[revPBE+D3(BJ)] AgAlOSe [Pmm2, orthorhombic], at 1.5 GPa: mean atomic volume = 20.3 Å3/atom
[PBE] Hf2ZrC2N [P3m1]: mean atomic volume = 12.4 Å3/atom
[PBEsol] diamond-cubic germanium [Fd-3m, cubic]: mean atomic volume = 22.9 Å3/atom; vs experimental value: volume 22.63 Å³/atom (298 K, diffraction)
[PBE] SnSi3 [P-4m2, tetragonal], +3% biaxial strain in the (001) plane: mean atomic volume = 24.7 Å3/atom
[r2SCAN] Pt3NiGeSi3 [Pm]: mean atomic volume = 14.7 Å3/atom
[r2SCAN] Ge2CO6 [C222, orthorhombic]: mean atomic volume = 13.0 Å3/atom
[AM05] NaBeAs [P63/mmc], started as P63mc: mean atomic volume = 18.4 Å3/atom; vs experimental value: volume 18.85 Å³/atom (diffraction)
[LDA] zinc-blende GaBi [F-43m], at 1 GPa: mean atomic volume = 30.6 Å3/atom
[SevenNet-0 (machine-learned potential)] W8CoCuSi2 [P422, tetragonal]: mean atomic volume = 14.5 Å3/atom
[PET-OMat-S (machine-learned potential)] PbGeSi [Imma, orthorhombic]: mean atomic volume = 28.2 Å3/atom
[PBEsol] Li2PtPdZn4 [R-3m], -3% uniaxial strain along [11-20]: mean atomic volume = 13.3 Å3/atom
[PBE+D4] GaAlNSb [R3m, rhombohedral]: mean atomic volume = 18.0 Å3/atom
[PET-OMat-S+D3(BJ) (machine-learned potential)] YScInN3 [Imm2, orthorhombic]: mean atomic volume = 12.8 Å3/atom
[PBEsol] IrCo3 [Cmmm, orthorhombic]: mean atomic volume = 11.5 Å3/atom
[PBE] Ni2GeSi [Pmn21]: mean atomic volume = 13.0 Å3/atom
[vdW-DF2] PtRuNi2Si4 [Pm]: mean atomic volume = 14.6 Å3/atom
[rev-vdW-DF2] InN (indium mononitride) [P-6m2, hexagonal]: mean atomic volume = 13.7 Å3/atom; vs experimental value: InN (P63mc): volume 15.39 Å³/atom (diffraction)
[optB88-vdW] Hf2TiSiO8 [I-4m2, tetragonal]: mean atomic volume = 11.4 Å3/atom
[RPBE] CdHgS2 [P-4m2, tetragonal]: mean atomic volume = 27.6 Å3/atom
[r2SCAN] In2AlSb3 [P3m1, trigonal]: mean atomic volume = 33.2 Å3/atom
[PBEsol] Pb4SSe3 [P4/mmm], -3% uniaxial strain along [001]: mean atomic volume = 27.0 Å3/atom
[r2SCAN] Cd3MnTe4 [Pmm2, orthorhombic], +1.5% biaxial strain in the (001) plane: mean atomic volume = 34.6 Å3/atom
[PBEsol] LaTa3O9 [C2/m, monoclinic], +2% uniaxial strain along [010]: mean atomic volume = 14.1 Å3/atom; vs experimental value: unstrained LaTa3O9 (Pnma): volume 12.11 Å³/atom (diffraction)
[PBEsol] Ba2FeNbO6 (barium ferroniobate) [P4/mmm, tetragonal], +2.4% biaxial strain in the (001) plane: mean atomic volume = 13.5 Å3/atom